Simulation summary

Al5Cu3Ni2 (space group P4/mmm, no. 123) by DFT (r2SCAN) => atomic volume 12.4 Å3/atom
LiNbO3 (space group C2/m, no. 12) by DFT-PBE => atomic volume 12.6 Å3/atom [observed: LiNbO3 (R3c): volume 10.63 Å³/atom (293 K, diffraction)]
ordered NbMoSe2.5Te1.5 (space group Pm, no. 6), +0.8% uniaxial strain along [001] by r2SCAN+rVV10 => atomic volume 23.6 Å3/atom
O2Si (space group P6422, no. 181), -2.4% biaxial strain in the (0001) plane by PET-OMAD-S (machine-learned potential) => atomic volume 13.6 Å3/atom [observed: unstrained O2Si (P6222): volume 13.23 Å³/atom (diffraction)]
Sn2ZrTiO6 (space group Amm2) by DFT-PBE => atomic volume 14.2 Å3/atom
ordered Mg0.5Zn0.5O (space group R3m, no. 160), +1.2% biaxial strain in the (0001) plane by DFT-PBEsol => atomic volume 12.0 Å3/atom
HfZrSe4 (space group I-4m2), at 3 GPa by DFT-PBEsol => atomic volume 23.6 Å3/atom
AlGa5N5P (space group P3m1, no. 156), +3% biaxial strain in the (0001) plane by PBE+D3 => atomic volume 13.4 Å3/atom